Calculated properties

compound & space group & case & theory & remark & result & experiment \\
\hline
KCdFBrCl & Cm & - & AM05 & doubtful & hole mass (harmonic mean over directions) 3.663 m_e & - \\
Ba3LaTa4Ir4 & I4mm & - & vdW-DF-cx & - & theoretical band gap 0.0 eV & - \\
SnS2 & Fd-3m & +2.4% shear strain between [001] and [110] & r2SCAN meta-GGA & - & mean electron mass 0.42 m_e & - \\
ZnTe (zinc telluride) & R3m & - & Stillinger-Weber (force field) & - & bulk modulus 51 GPa & ZnTe (cubic ZnS type, F-43m): bulk modulus = 51 GPa (mean cation polyhedral modulus, equals crystal's by symmetry) \\
Gd2TaNbO8 & P2 & - & GGA-PBEsol & - & lattice constant a 5.148 Å; lattice constant b 5.465 Å; lattice constant c 5.332 Å; density 7.986 g/cm³; mean distance to the nearest neighbour 1.980 Å; β of the conventional cell 96.73 ° & - \\
MgCr3VTe8 & R3m & - & HSE06 hybrid DFT & - & net moment 0.7 μB/atom & - \\
Rb2GeClBr3 & Immm & keeping the Cs2GeClBr3 lattice & GGA-PBEsol & doubtful & reflectance at 589 nm 15.88 %; extinction coefficient at 589 nm 0.284 & - \\
LuMn2Al5 & I4/mmm & - & PET-OMat-S (machine-learned potential) & - & elastic Debye temperature 462.6 K & - \\
Ti3AlTe6 & R-3 & - & r2SCAN meta-GGA & - & density of states within about 0.2 eV of the Fermi level 0.838 states/eV per atom & - \\
NiMoF6 & R-3 & uniaxial ε_[0001] = +2.4%, ε_⊥ = 0 & evGW@r²SCAN & - & theoretical smallest direct gap 4.583 eV & - \\
Ti7Pb & I4/mmm & - & PET-MAD-S 1.6 (machine-learned potential) & without LO-TO splitting & top optical phonon 231 cm-1 & - \\
Ag8In & I4/mmm & - & BLYP & doubtful & density of states within about 0.2 eV of the Fermi level 0.296 states/eV per atom & - \\
NiO & R-3m & +1.5% uniaxial strain along [1-100] & TM & doubtful & mean electron mass 1.00 m_e & - \\
Mn3Pt & P-4m2 & +0.8% uniaxial strain along [100] & PBEsol+DMFT & - & theoretical band gap 0.0 eV & unstrained Mn3Pt (cubic L1_2, Pm-3m): band gap = 0 eV (metallic, no gap) \\
FeNi6 & R-3m & - & MACE-MPA-0 (machine-learned potential) & - & bulk modulus 200 GPa & - \\
V3In & P63/mmc & - & HISS & doubtful: the average over energy may be far from the value at the Fermi level itself, and can even change the other way & density of states within about 0.2 eV of the Fermi level 0.683 states/eV per atom & - \\
Sc3RhCu2Al3 & P-62m & - & MS-B86bl & - & volume 17 Å³/atom & - \\
In8P7Sb & P-4m2 & - & r2SCAN meta-GGA & - & bulk modulus 64 GPa & - \\
NiTi & P31m & -2% axial strain in the [0001] direction & GGA-PBEsol & - & theoretical band gap 0.0 eV & unstrained NiTi (phase not stated): band gap = 0 eV (metallic, no gap) \\
ZnHg2SSe2 & Cmc21 & - & GGA-PBEsol & - & shear modulus (Hill average) 18.40 GPa; Young's modulus (Hill average) 49.96 GPa; Poisson's ratio (Hill average) 0.357; longitudinal speed of sound in a polycrystal 3.402 km/s; transverse speed of sound in a polycrystal 1.602 km/s; elastic Debye temperature 182.7 K & - \\
Pt3Ni & P4/mmm & +1.6% axial strain in the [001] direction & GGA-PBEsol & - & lattice constant a 2.713 Å; lattice constant c 7.622 Å; density 19.06 g/cm³; mean distance to the nearest neighbour 2.628 Å; shortest distance from Pt to its first shell of neighbours 2.599 Å; longest distance from Pt to its first shell of neighbours 2.813 Å & - \\
K2PdS2 & Immm & - & r2SCAN meta-GGA & - & shear modulus (Hill average) 20.18 GPa; Young's modulus (Hill average) 51.50 GPa; Poisson's ratio (Hill average) 0.276; longitudinal speed of sound in a polycrystal 4.369 km/s; transverse speed of sound in a polycrystal 2.431 km/s & - \\
LaAlAs2O6 & R-3 & - & GGA-PBEsol & - & theoretical smallest direct gap 3.081 eV & - \\
C2F3N & Cmc21 & at 3 GPa & r²SCAN+D3(BJ) & - & volume 12 Å³/atom & - \\
CeRu2BP & Cmcm & - & GGA-PBEsol & without LO-TO splitting & top optical phonon 828 cm-1 & - \\
LiS (lithium persulfide) & P63/mmc & under biaxial strain of +4.5% in the (0001) plane & HSE06 hybrid DFT & - & volume 18 Å³/atom & - \\
SrAlBi2 & P4/mmm & - & HSE06 hybrid DFT & - & volume 29 Å³/atom & - \\
Al5GaPBi2Sb3 & Cm & - & GGA-PBEsol & - & volume 28 Å³/atom & - \\
MnFe8Ni3 & Pmmm & - & r2SCAN meta-GGA & - & lowest optical phonon at the zone centre (negative if imaginary) 133.5 cm⁻¹ & - \\
W3MoS2Se4Te2 & P3m1 & - & rev-vdW-DF2 & - & energy of formation -0.5 eV/atom & - \\
Y4HfRh5 & P4/mmm & +1% uniaxial strain along [001] & GGA-PBEsol & - & volume 19 Å³/atom & - \\
In4GaP3As2 & Imm2 & under biaxial strain of -1% in the (001) plane & HSE06 hybrid DFT & - & lattice constant a 4.122 Å; lattice constant b 20.70 Å; lattice constant c 5.934 Å; density 5.063 g/cm³; mean distance to the nearest neighbour 2.496 Å; shortest distance from Ga to its first shell of neighbours 2.376 Å & - \\